Simulation summary

Formula; Symmetry; Method; Result; lab value
CrN2; P-6m2; r2SCAN meta-GGA; "highest zone-centre line's slope with pressure 4.63 cm⁻¹ per GPa; highest zone-centre line's Grüneisen parameter 1.31; highest Raman-active line's slope with pressure 4.63 cm⁻¹ per GPa; least Grüneisen parameter of a zone-centre line above 50 cm⁻¹ 0.73; bulk modulus under hydrostatic pressure 328 GPa; highest vibration at Γ, without the longitudinal shift 1157 cm⁻¹"; -
RuC; F-43m; r2SCAN meta-GGA; "highest zone-centre line's slope with pressure 3.78 cm⁻¹ per GPa; highest zone-centre line's Grüneisen parameter 1.79; highest Raman-active line's slope with pressure 3.78 cm⁻¹ per GPa; least Grüneisen parameter of a zone-centre line above 50 cm⁻¹ 1.79; bulk modulus under hydrostatic pressure 275 GPa"; -
orthorhombic Cu2BeSiSe4; Pmn21; r2SCAN meta-GGA; "highest zone-centre line's slope with pressure 9.33 cm⁻¹ per GPa; highest zone-centre line's Grüneisen parameter 1.35; highest Raman-active line's slope with pressure 9.33 cm⁻¹ per GPa; least Grüneisen parameter of a zone-centre line above 50 cm⁻¹ -1.07; bulk modulus under hydrostatic pressure 75 GPa; highest vibration at Γ, without the longitudinal shift 514 cm⁻¹"; -
V2Mo2Fe2Si5; Ibam; r2SCAN meta-GGA; "highest zone-centre line's slope with pressure 4.98 cm⁻¹ per GPa; highest zone-centre line's Grüneisen parameter 1.89; highest Raman-active line's slope with pressure 4.98 cm⁻¹ per GPa; least Grüneisen parameter of a zone-centre line above 50 cm⁻¹ 1.10; bulk modulus under hydrostatic pressure 203 GPa; highest vibration at Γ, without the longitudinal shift 534 cm⁻¹"; -
Ru2Ir2BeSi2; Pnma; GGA-PBEsol; "highest zone-centre line's slope with pressure 2.93 cm⁻¹ per GPa; highest zone-centre line's Grüneisen parameter 1.84; highest Raman-active line's slope with pressure 2.93 cm⁻¹ per GPa; least Grüneisen parameter of a zone-centre line above 50 cm⁻¹ 1.28; bulk modulus under hydrostatic pressure 274 GPa; highest vibration at Γ, without the longitudinal shift 436 cm⁻¹"; -
orthorhombic GeRuO4; Cmmm; r2SCAN meta-GGA; "highest zone-centre line's slope with pressure 5.48 cm⁻¹ per GPa; highest zone-centre line's Grüneisen parameter 1.75; highest Raman-active line's slope with pressure 5.48 cm⁻¹ per GPa; least Grüneisen parameter of a zone-centre line above 50 cm⁻¹ -4.16; bulk modulus under hydrostatic pressure 259 GPa; highest vibration at Γ, without the longitudinal shift 812 cm⁻¹"; -
hexagonal nickel germanide Ni3Ge2; P-6m2; r2SCAN meta-GGA; "highest zone-centre line's slope with pressure 3.50 cm⁻¹ per GPa; highest zone-centre line's Grüneisen parameter 1.79; highest Raman-active line's slope with pressure 3.50 cm⁻¹ per GPa; least Grüneisen parameter of a zone-centre line above 50 cm⁻¹ 1.04; bulk modulus under hydrostatic pressure 175 GPa; highest vibration at Γ, without the longitudinal shift 340 cm⁻¹"; -
monoclinic nickel germanide Ni5Ge3; C2/c; r2SCAN meta-GGA; "highest zone-centre line's slope with pressure 3.28 cm⁻¹ per GPa; highest zone-centre line's Grüneisen parameter 1.84; highest Raman-active line's slope with pressure 3.28 cm⁻¹ per GPa; least Grüneisen parameter of a zone-centre line above 50 cm⁻¹ 1.35; bulk modulus under hydrostatic pressure 177 GPa; highest vibration at Γ, without the longitudinal shift 315 cm⁻¹"; -
orthorhombic barium scandium oxide Ba2Sc2O5; Pbam; r2SCAN meta-GGA; "highest zone-centre line's slope with pressure 5.38 cm⁻¹ per GPa; highest zone-centre line's Grüneisen parameter 0.80; slope with pressure of the highest Raman-active line 5.38 cm⁻¹ per GPa; least Grüneisen parameter of a zone-centre line above 50 cm⁻¹ -0.10; bulk modulus under hydrostatic pressure 108 GPa; highest vibration at Γ, without the longitudinal shift 724 cm⁻¹"; -
orthorhombic ruthenium iridium beryllium silicide RuIr3BeSi2; Pnma; r2SCAN meta-GGA; "highest zone-centre line's slope with pressure 2.84 cm⁻¹ per GPa; highest zone-centre line's Grüneisen parameter 1.75; highest Raman-active line's slope with pressure 2.98 cm⁻¹ per GPa; least Grüneisen parameter of a zone-centre line above 50 cm⁻¹ 1.37; bulk modulus under hydrostatic pressure 278 GPa; highest vibration at Γ, without the longitudinal shift 451 cm⁻¹"; -
CoNiSi4; P4/mmm; r2SCAN meta-GGA; "highest zone-centre line's slope with pressure 3.99 cm⁻¹ per GPa; highest zone-centre line's Grüneisen parameter 1.71; highest Raman-active line's slope with pressure 3.99 cm⁻¹ per GPa; least Grüneisen parameter of a zone-centre line above 50 cm⁻¹ 1.46; bulk modulus under hydrostatic pressure 188 GPa; highest vibration at Γ, without the longitudinal shift 438 cm⁻¹"; -
hexagonal sodium tungsten telluride NaW3Te3; P63/m; r2SCAN+rVV10; "highest zone-centre line's slope with pressure 0.15 cm⁻¹ per GPa; highest zone-centre line's Grüneisen parameter 0.02; highest Raman-active line's slope with pressure 0.15 cm⁻¹ per GPa; least Grüneisen parameter of a zone-centre line above 50 cm⁻¹ 0.02; bulk modulus under hydrostatic pressure 33 GPa; highest vibration at Γ, without the longitudinal shift 227 cm⁻¹"; -
tetragonal titanium platinum beryllium silicide TiPt7BeSi; I4mm; r2SCAN meta-GGA; "highest zone-centre line's slope with pressure 4.09 cm⁻¹ per GPa; highest zone-centre line's Grüneisen parameter 2.08; highest Raman-active line's slope with pressure 4.09 cm⁻¹ per GPa; least Grüneisen parameter of a zone-centre line above 50 cm⁻¹ 1.66; bulk modulus under hydrostatic pressure 234 GPa; highest vibration at Γ, without the longitudinal shift 458 cm⁻¹"; -
orthorhombic osmium silicide Os4Si3; Pnma; GGA-PBEsol; "highest zone-centre line's slope with pressure 2.34 cm⁻¹ per GPa; highest zone-centre line's Grüneisen parameter 1.71; highest Raman-active line's slope with pressure 2.34 cm⁻¹ per GPa; least Grüneisen parameter of a zone-centre line above 50 cm⁻¹ -1.47; bulk modulus under hydrostatic pressure 304 GPa; highest vibration at Γ, without the longitudinal shift 417 cm⁻¹"; -
monoclinic LaScP2O2N4; C2/c; r2SCAN meta-GGA; "highest zone-centre line's slope with pressure 5.88 cm⁻¹ per GPa; highest zone-centre line's Grüneisen parameter 0.87; highest Raman-active line's slope with pressure 5.88 cm⁻¹ per GPa; least Grüneisen parameter of a zone-centre line above 50 cm⁻¹ -1.09; bulk modulus under hydrostatic pressure 164 GPa; highest vibration at Γ, without the longitudinal shift 1103 cm⁻¹"; -
CuAu-ordered CuAlSe2; -; r2SCAN meta-GGA; "highest zone-centre line's slope with pressure 5.09 cm⁻¹ per GPa; highest zone-centre line's Grüneisen parameter 0.95; highest Raman-active line's slope with pressure 5.09 cm⁻¹ per GPa; least Grüneisen parameter of a zone-centre line above 50 cm⁻¹ -1.22; bulk modulus under hydrostatic pressure 73 GPa; highest vibration at Γ, without the longitudinal shift 390 cm⁻¹"; -
Rh5SnSi2; I4/mcm; GGA-PBEsol; "highest zone-centre line's slope with pressure 1.33 cm⁻¹ per GPa; highest zone-centre line's Grüneisen parameter 0.60; highest Raman-active line's slope with pressure 1.33 cm⁻¹ per GPa; least Grüneisen parameter of a zone-centre line above 50 cm⁻¹ -2.87; bulk modulus under hydrostatic pressure 195 GPa; highest vibration at Γ, without the longitudinal shift 434 cm⁻¹"; -
orthorhombic ruthenium rhodium beryllium silicide Ru2Rh2BeSi2; Pnma; r2SCAN meta-GGA; "highest zone-centre line's slope with pressure 3.80 cm⁻¹ per GPa; highest zone-centre line's Grüneisen parameter 2.11; highest Raman-active line's slope with pressure 3.70 cm⁻¹ per GPa; least Grüneisen parameter of a zone-centre line above 50 cm⁻¹ 1.00; bulk modulus under hydrostatic pressure 244 GPa; highest vibration at Γ, without the longitudinal shift 441 cm⁻¹"; -
monoclinic Tc-Ga-Sn compound TcGa2Sn; P21/c; r2SCAN+rVV10; "highest zone-centre line's slope with pressure 4.51 cm⁻¹ per GPa; highest zone-centre line's Grüneisen parameter 1.75; highest Raman-active line's slope with pressure 4.89 cm⁻¹ per GPa; least Grüneisen parameter of a zone-centre line above 50 cm⁻¹ -0.77; bulk modulus under hydrostatic pressure 115 GPa; highest vibration at Γ, without the longitudinal shift 297 cm⁻¹"; -
orthorhombic iron germanide FeGe; Pnma; r2SCAN meta-GGA; "highest zone-centre line's slope with pressure 4.19 cm⁻¹ per GPa; highest zone-centre line's Grüneisen parameter 1.82; highest Raman-active line's slope with pressure 4.19 cm⁻¹ per GPa; least Grüneisen parameter of a zone-centre line above 50 cm⁻¹ 0.49; bulk modulus under hydrostatic pressure 129 GPa; highest vibration at Γ, without the longitudinal shift 298 cm⁻¹"; FeGe (cubic B20, P213): highest zone-centre phonon 290 cm⁻¹ (single crystal, far-infrared reflectivity)